Simulation summary

We ran SCAN+rVV10 on the monoclinic In5As3Sb2(001) surface [C2/m] (13.1 Å thick film) and found that its calculated band gap is 0.0 eV. When InAs0.6Sb0.4 (random alloy without CuPt ordering, F-43m) is measured, the band gap is 0.12 eV (film, 13 K, photoluminescence).

When monoclinic Ru2Ni6Si3Ge [Pm] is calculated with r2SCAN, the calculated band gap is 0.0 eV.

We ran HSE06 on CdSnSCl2 [Cmcm] and found that its calculated band gap is 3.3 eV. When CdSnSCl2 (orthorhombic) is measured, the band gap is 2.87 eV.

We ran HSE06 on the monoclinic IrNi5(110) surface [C2/m] (12.8 Å thick film) and found that its calculated band gap is 0.0 eV.

When the orthorhombic V5Mn6Ge(010) surface [Cmmm] (18.1 Å thick film) is calculated with r2SCAN (remark: doubtful), the calculated band gap is 0.0 eV.

We ran r²SCAN+D3(BJ) on a free-standing 2D crystal of monoclinic WMoS2Se2 [P2/m] (3L) and found that its calculated band gap is 1.0 eV. In experiments on WMoS2Se2 (alloy, P63/mmc), the optical gap is 1.74 eV (nanostructure, UV-Vis absorbance).

We ran HSE06 on a (100) film of LaVO3 (about 8 Å thick, with Se for the outermost O) (remark: doubtful) and found that its calculated band gap is 1.9 eV.

We ran optB86b-vdW+U+SOC on cubic CaCu3Ge4O12 [Im-3] and found that its calculated band gap is 2.6 eV.

When the (11-20) surface of BaSrZn2SiSn [P3m1] (4.4 Å film) is calculated with PBEsol, the calculated band gap is 0.4 eV.

We ran HSE06 on KFeAlH6 [C2] and found that its calculated band gap is 3.6 eV.

We ran vdW-DF-C09 on the (110) surface of LaPd2Sn2 [C2/m] (13.0 Å film) and found that its calculated band gap is 0.0 eV.

We ran DD-RSH-CAM on orthorhombic AuAlS2 [Ibam] and found that its calculated band gap is 2.8 eV.

When the hexagonal Sr2NiCu(10-10) surface [P6_3/mmc] (7.2 Å thick film) is calculated with HSE06, the calculated band gap is 0.0 eV.

When the monoclinic Si2GeSn(100) surface [P2/m] (hydrogen-terminated film, 13.3 Å thick) is calculated with HISS+SOC, the calculated band gap is 0.9 eV.

When the tetragonal FeCoPtNi(100) surface [I-4m2] (5.5 Å thick film) is calculated with HSE06, the calculated band gap is 0.0 eV.

When monoclinic Mg2Ge2SeS2Te3 [Cm] is calculated with PBEsol, the calculated band gap is 0.0 eV.